DFT results

Task: estimate the PBEsol result for Al₂Ti in I4/mmm, No. 139.
Answer: enthalpy of formation -0.3 eV/atom

In experiments on Cd (P63/mmc) at ambient pressure, the bulk modulus is 46.7 GPa (300 K).
Q: What does PBEsol give for hcp Cd (at p = 3 GPa)?
A: The compression modulus is 73 GPa.

Q: What does PET-OMAD-S (machine-learned potential) give for delafossite CuInO2 in R-3m?
A: The compression modulus is 132 GPa.

Measurements on unstrained NbSiAs (P4/nmm) find a = 3.491, c = 7.899 Å.
Task: estimate the PBEsol result for NbSiAs in P4/nmm (-2.4% biaxial strain in the (001) plane).
Answer: lattice parameter a 3.392 Å, unit-cell parameter c 7.975 Å, density 7.091 g/cm3, mean distance to the closest neighbouring atom 2.558 Å, shortest Nb–neighbor distance in the first coordination shell 2.638 Å and distance from Nb to its farthest first-shell neighbor 2.833 Å

In the lab, CdS (P63mc) at ambient pressure shows a Young's modulus of 42 GPa and a C33 of 93.8 GPa. In the lab, CdS (hexagonal, P63mc) at ambient pressure shows a shear modulus of 15 GPa (293 K, polycrystal average from single-crystal data), a C11 of 85.65 GPa (single crystal, constant electric field), a C12 of 58.1 GPa (single crystal, constant electric field) and a C13 of 46.2 GPa (single crystal, constant electric field).
Task: estimate the PET-OMAD-S (machine-learned potential) result for wurtzite CdS in P6₃mc, No. 186 (at p = 1.5 GPa).
Answer: arithmetic mean of the Voigt and Reuss shear moduli 15.21 GPa, E_Hill 42.42 GPa, elastic stiffness c11 87.92 GPa, elastic stiffness c12 60.14 GPa, elastic stiffness c13 51.14 GPa and elastic stiffness c33 99.98 GPa

Q: What does rigid-ion Morse (force field) give for alpha-AlLiO₂ ([0001] axis strained uniaxially by -3%)?
A: The E(ε) − E(0) is 5.796 meV atom⁻¹ and the uniaxial normal stress (compression negative) is -7.836 GPa.

Q: What does RPBE give for B₂Sr in P6/mmm, No. 191?
A: The enthalpy of formation is 0.2 eV/atom.

Task: estimate the r2SCAN result for hcp Re in P6₃/mmc, No. 194 ((0001) biaxial strain, ε = -1.2%).
Answer: DOS within ~0.2 eV of E_F 0.705 states/eV per atom, Fermi velocity averaged over the Fermi surface 5.700 10⁵ m/s, E(ε) − E(0) 11.42 meV atom⁻¹ and average in-plane normal stress (+ tensile, − compressive) -10.70 GPa

Q: What does PBEsol give for CCdN₂ in R-3m, No. 166?
A: The compression modulus is 98 GPa.

Task: estimate the PBE result for GaN₂Sc in R-3m, No. 166.
Answer: average electron effective mass 0.50 m_e

Q: What does WC give for LiS₂Sc in R-3m, No. 166?
A: The V/N is 17 Å3/atom.

As measured, unstrained Ca (Fm-3m) has a band gap of 0 eV (a metal, no gap).
Task: estimate the PBE result for fcc Ca ((111) biaxial strain, ε = -1%).
Answer: theoretical band-gap energy 0.0 eV